First-principles data

ε-InAu₃, (100) slab, 4.7 Å film | LDA | E_vac − EF 5.02 eV
CrWNb₂N₂ in P4mm, (110) slab, 4.3 Å film | optB88-vdW (remark: doubtful) | E_vac − EF 3.78 eV
ZrTaCN in P4/mmm, (110) slab, 4.5 Å film | PBEsol | E_vac − EF 2.92 eV
orthorhombic ditungsten carbide, (001) slab, 5.2 Å film | r2SCAN+SOC | E_vac − EF 4.00 eV [measured: W2C (phase not stated): work function = 4.58 eV (Richardson constant 190 A/cm2K2)]
L21 Ru₂CrSi, (110) slab, 4.1 Å film | PBEsol (remark: not the ground state) | E_vac − EF 4.75 eV
TiGeSi in C2/c, (100) surface, 8.5 Å film | r²SCAN | E_vac − EF 4.26 eV
C in R-3m, sheet, 1 layer | LDA (remark: doubtful) | E_vac − EF 4.65 eV [measured: C (monolayer graphene, P63/mmc): work function = 4.62 eV (monolayer, photoemission low kinetic energy cutoff)]
NbAs in I41md, (110) surface, 4.9 Å film | optB88-vdW | E_vac − EF 4.72 eV
WSSe in R3m, 2D form, 4 layers | r²SCAN (remark: doubtful) | E_vac − EF 3.28 eV
orthorhombic nickel monosilicide in Pnma, (001) slab, 14.0 Å film | vdW-DF-C09 | E_vac − EF 4.40 eV [measured: NiSi (Pnma): work function = 4.82 eV]
vanadium monoboride (VB), (110)-oriented film, about 8 Å thick | PBE | E_vac − EF 4.32 eV
B20 CoSi in P213, (001) surface, 11.0 Å film | LAK | E_vac − EF 4.52 eV [measured: CoSi (P213): work function = 4.87 eV (polycrystal)]